Computed values

Compound  Space group  Functional  Lattice parameter a [angstrom]  lab value
Pd2TiIn  Fm-3m  BEEF-vdW  6.492  a = 6.365 Å
HgTe  F-43m  r2SCANh  6.551  a = 6.43 Å (zincblende, 298 K)